HfSnSiO₆ (No. 3)
functional: r2SCAN meta-GGA
remark: doubtful: it includes the strain energy of another functional's geometry
ΔEf: -2.66 eV atom⁻¹

Eu₅B₄P₆ (No. 127)
functional: PBE+U
ΔEf: -0.34 eV atom⁻¹

InGaS2 (R3m)
functional: r2SCAN+D3(BJ)
direction-averaged hole mass mh (harmonic mean): 0.351 m₀

AlCuTe₂ (No. 156), ε_biax = -1% in the (0001) plane
functional: PET-OMAD-S (machine-learned potential)
strain-induced change in total energy: 2.002 meV atom⁻¹
average of the two in-plane principal stresses (tension taken as positive): -1.197 GPa

Ag₇LiO₄ (No. 12), (100) in-plane biaxial strain of +3%, no out-of-plane cell relaxation
functional: PBE+D3(BJ)
theoretical Eg: 0.33 eV

WTi (No. 221), uniaxial strain ∥ [111]: +2.4%, transverse dimensions constant
functional: RPBE
DOS within ~0.2 eV of EF: 1.777 states/eV per atom
Fermi velocity averaged over the Fermi surface: 4.196 10⁵ m/s
strain-induced change in total energy: 6.796 meV atom⁻¹
stress along the uniaxial loading direction (positive for tension): 5.843 GPa

ordered In₀.₂₅Ga₀.₇₅N (No. 6)
functional: DFT (PBE)
theoretical minimum direct band gap: 1.071 eV
observed: In0.25Ga0.75N (alloy, P63mc): band gap = 2.55 eV (film, 105 nm, 295 K, optical transmission)

Li4CoZnIn2 (R3m), +1.6% biaxial strain in the (10-10) plane
functional: DFT (PBEsol)
c-axis length: 22.10 Å
mass density: 5.098 g cm⁻³
mean nearest-neighbour (NN) spacing: 2.657 Å
minimum distance from In to its nearest neighbors: 2.619 Å
longest In–neighbour distance in the first coordination sphere: 3.260 Å
out-of-plane strain normal to (101̄0): -0.925 %